DFT results

Crystal; Space group; System; Method; Remark; Result; measured
RhPdP; No. 129; in the unit cell of RhPdAs; DFT-PBEsol; -; "single-crystal elastic constant C33 239.9 GPa; single-crystal elastic constant C44 15.31 GPa; Voigt-Reuss-Hill Poisson ratio ν_VRH 0.346"; -
In2BiSe; R-3m; -; DFT (r2SCAN); -; volume 27.9 A^3/atom; -
PbSi9C2; No. 156; -; r2SCAN+rVV10; -; enthalpy of formation 0.72 eV atom⁻¹; -
Ti4Ni4GeSi3; No. 6; -; PET-OMat-S (machine-learned potential); without LO-TO splitting; highest phonon wavenumber at q = 0 (without LO–TO splitting) 412 cm-1; -
Fe4CoSb4; No. 87; -; SOGGA; -; total magnetic moment per atom 1.14 μB/atom; -
calcium disulphide; No. 205; -; rev-vdW-DF2; -; theoretical bandgap energy 2.52 eV; -
FeRh4In5; P4/mmm; -; PBEsol+DMFT; -; "max. long-lived d moment (PM state) 1.833 μ_B; largest instantaneous d-shell moment m_inst 2.286 μ_B"; -
disodium hexafluoroiridate; No. 162; 5 GPa; DFT (r2SCAN); -; volume 12.2 A^3/atom; -
W2CoPtSi2; No. 166; -; MACE-MPA-0 (machine-learned potential); doubtful: it relaxed to a cell whose proportions differ from the given one's by over 8%; "isotropic shear modulus μ (Hill approximation) 16.91 GPa; E_Hill 49.25 GPa; single-crystal elastic constant C11 267.7 GPa; single-crystal elastic constant C12 215.9 GPa; single-crystal elastic constant C13 131.1 GPa; single-crystal elastic constant C33 233.6 GPa"; -
AsFCl2; No. 8; 2 GPa; PBEsol+D3(BJ); -; orientationally averaged effective hole mass (harmonic average) 1.245 m0; -
TaRhAuZn; I-4m2; -; PET-OMat-S (machine-learned potential); -; compression modulus 173 GPa; -
Fe5Cu3; No. 166; -; EAM (force field); -; "isotropic shear modulus μ (Hill approximation) 33.11 GPa; E_Hill 91.32 GPa; single-crystal elastic constant C11 207.6 GPa; single-crystal elastic constant C12 95.39 GPa; single-crystal elastic constant C13 73.63 GPa; single-crystal elastic constant C33 233.5 GPa"; -
Pb5S2Se2Te; No. 160; -; DFT-PBEsol; -; volume 28.2 A^3/atom; -
Sc5BiTe4; No. 71; -; DFT-PBEsol; -; volume 24.8 A^3/atom; -
MnRhCoGe; No. 216; +1% axial strain in the [111] direction; v2-sregTM; -; total magnetic moment per atom 1.25 μB/atom; MnRhCoGe (LiMgPdSn-type (Y-type) cubic Heusler, F-43m): saturation moment per atom = 1.225 μB (5 K, vibrating sample magnetometry up to 50 kOe)
Bi2AlS4Cl; No. 12; 1.5 GPa; SCAN; -; theoretical bandgap energy 2.05 eV; -